Simulation summary

VNiSbO₆ (Cc), at the lattice parameters of NiVBiO₆
functional: HSE06
theoretical energy band gap: 2.30 eV

SrNa₄Te₂F₂ (P4/mmm)
functional: LDA
theoretical energy band gap: 0.49 eV

yttrium scandium nitride (YSc₂N₃) (P3̄m1)
functional: HSE06
remark: doubtful: the step to a band edge, which was taken from another method's bands, may not hold here
theoretical energy band gap: 0.91 eV

HfSiC₂ (R3m), at the lattice parameters of TiSiC₂
functional: PBE
theoretical energy band gap: 1.17 eV

Sn2GeSiO8 (P2/m), +2.25% biaxial strain in the (001) plane
functional: HSE06@PBE
theoretical energy band gap: 2.62 eV

bismuth telluride (Bi₈Te₉) (R3̄m), +1% (0001) biaxial strain
functional: r2SCAN+rVV10
theoretical energy band gap: 0.00 eV

magnesium zinc oxide (MgZn₄O₅) (R3̄m), -1% (0001) biaxial strain
functional: r²SCAN
theoretical energy band gap: 2.08 eV
expt.: Zn0.8Mg0.2O (alloy, wurtzite, P63mc): optical gap = 3.75 eV (film, 300 K, nominal composition, Mg fraction 0.1725 by EDX, Tauc plot of absorption)

wurtzite AlAs (P63mc)
functional: GW (G0W0@PBE)
theoretical energy band gap: 2.39 eV
expt.: AlAs (F-43m): band gap = 2.16 eV (298 K)

SnGeSi₂N₄ (I4̄)
functional: vdW-DF
theoretical energy band gap: 0.00 eV

indium gallium phosphide (In₃Ga₂P₅) (I4̄m2), uniaxial strain ε = -2.4% along [100]
functional: HSE03
theoretical energy band gap: 1.31 eV

intermetallic HfZrNi₆ (P6̄m2), uniaxial strain ε = +3% along [112̄0]
functional: PBEsol
theoretical energy band gap: 0.00 eV

GaInPSb (R3m), -1.5% (0001) biaxial strain
functional: r2SCAN+D3(BJ)-ATM
theoretical energy band gap: 0.00 eV

aluminum scandium nitride (AlSc₄N₅) (I4/m)
functional: GLLB-SC
theoretical energy band gap: 1.65 eV

Pt₃TeSSe₄, isolated sheet, +1.6% uniaxial strain along the shortest lattice vector, other dimensions fixed
functional: HSE06@PBE
theoretical energy band gap: 1.73 eV

HfNb2TiO8 (Pm), +1.2% uniaxial strain along [100]
functional: r²SCAN
theoretical energy band gap: 0.00 eV

FeTeSe (Pmn2₁)
functional: GLLB-SC
theoretical energy band gap: 0.61 eV

tetragonal perovskite Ti₂LaLiO₆
functional: GW (G0W0@PBEsol)
theoretical energy band gap: 3.59 eV

tungsten selenide (WSe₃) (P4/ncc)
functional: HSE06
theoretical energy band gap: 1.08 eV

gallium aluminum nitride (GaAl₂N₃) (P6₃mc)
functional: r²SCAN
theoretical energy band gap: 3.76 eV
expt.: GaAl2N3 (alloy, P63mc): band gap = 4.87 eV (film, optical transmittance and reflectance)

α-quartz SiO₂ (P3₂21)
functional: PBE0
theoretical energy band gap: 8.34 eV
expt.: band gap = 9.0 eV (quartz, approximate)

SrTi2Si2 (P-3m1)
functional: PBE
theoretical energy band gap: 0.00 eV

rutile NiF₂, uniaxial strain ε = +1.6% along [110]
functional: mBJ
theoretical energy band gap: 6.28 eV
expt.: unstrained NiF2 (P42/mnm): band gap = 9.0 eV

SnSiO₄ (Cmmm), +1.5% biaxial strain parallel to (001), zero out-of-plane strain
functional: HSE06@PBE
theoretical energy band gap: 3.30 eV

Pb₂RbO₆I (Fm3̄m)
functional: PW91
theoretical energy band gap: 1.92 eV

4H-SnSe₂
functional: GW (G0W0@PBE)
theoretical energy band gap: 0.60 eV
expt.: SnSe2 (P-3m1): band gap = 1.0 eV

gold germanide (Au₃Ge) (Fm3̄m), external pressure of 15 GPa
functional: LDA
theoretical energy band gap: 0.00 eV

LaRu3As2 (P6/mmm), -1.6% biaxial strain in the (0001) plane
functional: PBEsol
theoretical energy band gap: 0.00 eV

SnSb₂Te₄ (I4̄m2)
functional: r2SCAN+D3(BJ)
theoretical energy band gap: 0.00 eV

cubic Ag₂O
functional: LAK
theoretical energy band gap: 0.36 eV
expt.: optical gap = 1.34 eV (roughly, from a Tauc plot that assumes an indirect gap, at an unstated temperature, by diffuse reflectance, on a powder)

AlB₅N₆ (P31m)
functional: HSE06@PBE
theoretical energy band gap: 6.53 eV

lithium tantalum niobium oxide (Li₂TaNbO₆) (P4/m)
functional: HSE06@PBE
theoretical energy band gap: 3.86 eV

calcium titanium tin oxide (Ca₂TiSnO₆) (P4/mmm)
functional: LDA
theoretical energy band gap: 1.70 eV